When wurtzite GaN is calculated with r²SCAN+D4, the modulus of elasticity in shear (isotropic) is 115 GPa, the polycrystalline Young's modulus E is 290 GPa, the polycrystalline Poisson's ratio ν is 0.260, the single-crystal elastic constant C11 is 369 GPa, the single-crystal elastic constant C12 is 137 GPa and the single-crystal elastic constant C13 is 98.4 GPa. As measured, it has a shear modulus of 123 GPa (isotropic average of measured elastic constants), a Young's modulus of 308 GPa (single crystal), a Poisson's ratio of 0.183 (298 K), a C11 of 377 GPa (wurtzite, single crystal, 300 K, ultrasound resonance), a C12 of 145 GPa (wurtzite, single crystal, bulk) and a C13 of 106 GPa (wurtzite, single crystal, bulk).
We ran DFT (LDA) on HPd in Fm-3m, cubic and found that its modulus of elasticity in shear (isotropic) is 47.8 GPa, its polycrystalline Young's modulus E is 134 GPa, its polycrystalline Poisson's ratio ν is 0.399, its single-crystal elastic constant C11 is 260 GPa, its single-crystal elastic constant C12 is 200 GPa and its single-crystal elastic constant C13 is 200 GPa.
When α-Sn is calculated with r²SCANh, the modulus of elasticity in shear (isotropic) is 27.9 GPa, the polycrystalline Young's modulus E is 69.4 GPa, the polycrystalline Poisson's ratio ν is 0.244, the single-crystal elastic constant C11 is 71.6 GPa, the single-crystal elastic constant C12 is 32.0 GPa and the single-crystal elastic constant C13 is 32.0 GPa. In experiments on it, the C11 is 69 GPa (gray tin, 300 K) and the C12 is 29.3 GPa (gray tin, 300 K). In experiments on Sn (I41/amd), the shear modulus is 18.4 GPa (cast), the Young's modulus is 44.3 GPa (tensile) and the Poisson's ratio is 0.33 (293 K, annealed).
When BrNaO3 in P213, cubic is calculated with r²SCAN+D3, the modulus of elasticity in shear (isotropic) is 20.1 GPa, the polycrystalline Young's modulus E is 50.8 GPa, the polycrystalline Poisson's ratio ν is 0.263, the single-crystal elastic constant C11 is 68.6 GPa, the single-crystal elastic constant C12 is 19.3 GPa and the single-crystal elastic constant C13 is 19.3 GPa. As measured, it has a shear modulus of 16.68 GPa (cubic, single crystal, 298 K, Hill average of single-crystal constants, adiabatic, ultrasonic pulse), a Poisson's ratio of 0.263 (cubic, single crystal, 300 K, Hill average of single-crystal constants, adiabatic, ultrasonic pulse), a C11 of 54.5 GPa (cubic, single crystal, 298 K) and a C12 of 19.1 GPa (cubic, single crystal, 298 K).
When monoclinic ZrO2 in P21/c is calculated with rev-vdW-DF2, the modulus of elasticity in shear (isotropic) is 88.3 GPa, the polycrystalline Young's modulus E is 225 GPa, the polycrystalline Poisson's ratio ν is 0.277, the single-crystal elastic constant C11 is 292 GPa, the single-crystal elastic constant C12 is 163 GPa and the single-crystal elastic constant C13 is 75.8 GPa. Measurements on it find a shear modulus of 97 GPa (monoclinic, polycrystal, extrapolated to zero porosity), a Young's modulus of 241 GPa (monoclinic) and a Poisson's ratio of 0.3 (monoclinic, ceramic).
We ran revPBE+D3 on 3C-CSi and found that its modulus of elasticity in shear (isotropic) is 192 GPa, its polycrystalline Young's modulus E is 449 GPa, its polycrystalline Poisson's ratio ν is 0.168, its single-crystal elastic constant C11 is 396 GPa, its single-crystal elastic constant C12 is 140 GPa and its single-crystal elastic constant C13 is 140 GPa. As measured, it has a shear modulus of 168.3 GPa (β, cubic), a Young's modulus of 440 GPa (3C), a Poisson's ratio of 0.16 (β, cubic, polycrystal, chemical vapor deposited), a C11 of 390 GPa (cubic) and a C12 of 142 GPa (β, single crystal, 298 K).
We ran revPBE+D3 on cubic BH4Rb in F-43m, cubic and found that its modulus of elasticity in shear (isotropic) is 7.54 GPa, its polycrystalline Young's modulus E is 18.8 GPa, its polycrystalline Poisson's ratio ν is 0.249, its single-crystal elastic constant C11 is 31.9 GPa, its single-crystal elastic constant C12 is 2.8 GPa and its single-crystal elastic constant C13 is 2.8 GPa.
When AlNTi2 MAX phase is calculated with DFT-HSE06, the modulus of elasticity in shear (isotropic) is 136 GPa, the polycrystalline Young's modulus E is 325 GPa, the polycrystalline Poisson's ratio ν is 0.193, the single-crystal elastic constant C11 is 362 GPa, the single-crystal elastic constant C12 is 75.7 GPa and the single-crystal elastic constant C13 is 97.5 GPa. Experiment gives AlNTi2 (P63/mmc) a shear modulus of 112 GPa (ultrasonic pulse echo), a Young's modulus of 277 GPa (211 MAX phase) and a Poisson's ratio of 0.18 (MAX phase, hexagonal).
When CSnZr2 MAX phase in P63/mmc, hexagonal is calculated with vdW-DF3-opt2, the modulus of elasticity in shear (isotropic) is 84.8 GPa, the polycrystalline Young's modulus E is 211 GPa, the polycrystalline Poisson's ratio ν is 0.242, the single-crystal elastic constant C11 is 235 GPa, the single-crystal elastic constant C12 is 68.4 GPa and the single-crystal elastic constant C13 is 94.4 GPa. In the lab, it shows a Young's modulus of 178 GPa.
When half-Heusler BiGdPd is calculated with vdW-DF3-opt2, the modulus of elasticity in shear (isotropic) is 36.8 GPa, the polycrystalline Young's modulus E is 96.0 GPa, the polycrystalline Poisson's ratio ν is 0.303, the single-crystal elastic constant C11 is 131 GPa, the single-crystal elastic constant C12 is 56.3 GPa and the single-crystal elastic constant C13 is 56.3 GPa. In experiments on it, the Young's modulus is 102 GPa (half-Heusler, polycrystal, PEM).
When diaspore (AlO(OH)) in Pnma is calculated with HSE06+D3, the modulus of elasticity in shear (isotropic) is 128 GPa, the polycrystalline Young's modulus E is 307 GPa, the polycrystalline Poisson's ratio ν is 0.195, the single-crystal elastic constant C11 is 367 GPa, the single-crystal elastic constant C12 is 98.0 GPa and the single-crystal elastic constant C13 is 83.4 GPa. Measurements on AlO(OH) (Pnma) find a shear modulus of 117.2 GPa (by Brillouin spectroscopy, on a single crystal).
We ran B3LYP on C in Fd-3m and found that its modulus of elasticity in shear (isotropic) is 546 GPa, its polycrystalline Young's modulus E is 1161 GPa, its polycrystalline Poisson's ratio ν is 0.0638, its single-crystal elastic constant C11 is 1107 GPa, its single-crystal elastic constant C12 is 112 GPa and its single-crystal elastic constant C13 is 112 GPa. Experiment gives it a shear modulus of 532.6 GPa (diamond, single crystal, GHz-ultrasonic interferometry), a Young's modulus of 1200 GPa (diamond, natural diamond), a Poisson's ratio of 0.07 (diamond, indenter), a C11 of 1076 GPa (diamond, 300 K) and a C12 of 125 GPa (diamond, 300 K).